Simulation summary

## alpha-cristobalite silicon dioxide (#96)
PBEsol results
remark: doubtful
c-axis length: 6.976 Å
measured: a = 4.97, c = 6.92 Å (α cristobalite)

## CuMn₂BiSe₄ (#8)
PET-OMat-S (machine-learned potential) results
heat of formation: -0.3 eV/atom

## In2SeS (Pm), Pm order with 56% unlike pairs
PBE+D3(BJ) results
a-axis length: 6.849 Å
cell parameter along the b axis: 3.955 Å
c-axis length: 16.62 Å
mass density: 5.079 g/cm³
mean nearest-neighbour (NN) spacing: 2.570 Å

## Ti₂SiGe (#47)
PBEsol results
atomic volume: 15 Å3/atom

## Ga₅Al₃N₈ (#8), under uniaxial strain of +1.5% in the [001] direction, other dimensions fixed
PBEsol results
average electron effective mass: 0.22 m₀

## SnPb2SiO8 (Cmm2)
SevenNet-0+D3(BJ) (machine-learned potential) results
heat of formation: -1.5 eV/atom

## manganese metastannate (#148), lattice parameters set to MnGeO₃ values
HSE03 results
calculated smallest valence-to-conduction band gap at the same k-point: 2.316 eV
largest on-site spin moment: 4.508 Bohr magnetons

## GeSiO₄ (#216)
PBE0 results
calculated bandgap: 6.7 eV

## zirconium titanate (#65), under uniaxial strain of +1.5% in the [001] direction, other dimensions fixed
PET-MAD-S 1.6+D3(BJ) (machine-learned potential) results
wavenumber of the lowest-lying optical phonon at the Brillouin zone centre (negative if imaginary): -225.7 cm⁻¹

## niobium phosphide (#187)
r2SCAN results
density of states N(E) averaged over approximately EF ± 0.2 eV: 0.205 states/eV per atom

## Sr₂MgWSe₆ (#87)
PBEsol results
heat of formation: -1.0 eV/atom

## AgFeC₂O₆ (#148), -3% [0001] uniaxial strain
PBE0 results
remark: not the ground state
calculated bandgap: 3.0 eV

## titania(B) (#12)
PBE results
atomic volume: 12 Å3/atom
measured: TiO2 (P42/mnm): volume 10.41 Å³/atom (diffraction)

## Ba₃ZrTi₂O₉ (#25), biaxially strained by +3.6% in the (001) plane
r2SCAN results
remark: doubtful
hole eff. mass (directional harmonic avg.): 1.341 m₀

## CoNiGeSi (#25), biaxially strained by -2.4% in the (010) plane
PBEsol results
density of states N(E) averaged over approximately EF ± 0.2 eV: 0.495 states/eV per atom
average Fermi velocity: 3.254 10⁵ m/s
elastic strain energy: 10.54 meV/atom
average in-plane normal stress (+ tensile, − compressive): -6.601 GPa

## rhombohedral LAO
r2SCAN results
average electron effective mass: 0.79 m₀

## MgCd₃ (#187)
SCAN results
density of states N(E) averaged over approximately EF ± 0.2 eV: 0.337 states/eV per atom

## W2TiReS8 (P3m1), +2% uniaxial strain along [11-20]
PBEsol results
calculated bandgap: 0.0 eV

## TiGeSi (#43)
PBEsol results
heat of formation: -0.6 eV/atom

## AgAlPt2F12 (P-1)
r2SCAN results
remark: doubtful
hole eff. mass (directional harmonic avg.): 7.421 m₀

## NiCu₃ (#221), lattice parameters set to PtCu₃ values
PBE results
average Fermi velocity: 3.780 10⁵ m/s
largest on-site spin moment: 0.000 Bohr magnetons

## TiHfCN (#123), biaxially strained by +1.5% in the (001) plane
PBE results
remark: without LO-TO splitting
highest phonon wavenumber at q = 0 (without LO–TO splitting): 638 cm⁻¹

## AlGaO₃ (#161)
PBEsol results
Voigt–Reuss–Hill shear modulus: 122.9 GPa
polycrystalline Young's modulus (Hill): 312.8 GPa
C11: 425.9 GPa
C12: 168.2 GPa
C13: 122.7 GPa

## CsHgBr₃ (#38), at a pressure of 0.5 GPa
PET-OMat-S (machine-learned potential) results
atomic volume: 36 Å3/atom
measured: CsHgBr3 (P32) at ambient pressure: volume 37.04 Å³/atom (296 K, diffraction)